Calculated properties

crystal	space group	method	average volume per atom [Å3/atom]	measured
ZrAg4As3	R-3m	r2SCAN+rVV10	19.9	-
triclinic NbGe5	P-1, #2	r2SCAN	19.6	-
orthorhombic Y2Si	Amm2, #38	r2SCAN	26.3	-
trigonal HfSbSiSe6	P-31m, #162	r2SCAN+rVV10	25.2	-
triclinic indium orthovanadate	P-1, #2	r2SCAN	11.3	InVO4 (Cmcm): volume 13.53 Å³/atom (diffraction)
Hf3V8Cr	P-4m2	r2SCAN	16.1	-
monoclinic K5SiN3	P21/m, #11	r2SCAN	33.5	-
LuScVFe3	P63mc	r2SCAN	15.9	-
Ru3O4	Pmn21	r2SCAN	11.0	-
trigonal LiMgGaAlPbBi	P3m1, #156	r2SCAN	24.5	-
hexagonal Y2Sc4Rh3B6	P6/mmm, #191	r2SCAN	13.7	-
monoclinic AgTaSb2S6	Cc, #9	r2SCAN+rVV10	23.3	-
Al4Ge3	P2/m	r2SCAN	19.3	-
cubic TlTcO3	Pm-3m, #221	r2SCAN	12.3	-
hexagonal rhodium monoboride	-	PBEsol	10.0	-
trigonal Co2IrBi	P-3, #147	r2SCAN+rVV10	16.2	-
monoclinic SrCu2Sn2Bi4	P21/m, #11	r2SCAN	28.3	-
hexagonal RbAg(NO3)F	P-6m2, #187	r2SCAN	16.5	-
hexagonal BaSb2	P6/mmm, #191	r2SCAN+rVV10	36.0	BaSb2 (P21/m): volume 34.73 Å³/atom (293 K, diffraction)
orthorhombic Ca3RhBi3	Pmn21, #31	r2SCAN+rVV10	28.4	-
I-copper tungsten sulfide	-	r2SCAN	22.2	-
monoclinic In6B	Cm, #8	r2SCAN	25.8	-
monoclinic Ba3Sn3Bi4	C2/m, #12	r2SCAN	37.9	-
monoclinic ZnScGaZrN4	Pc, #7	r2SCAN	13.2	-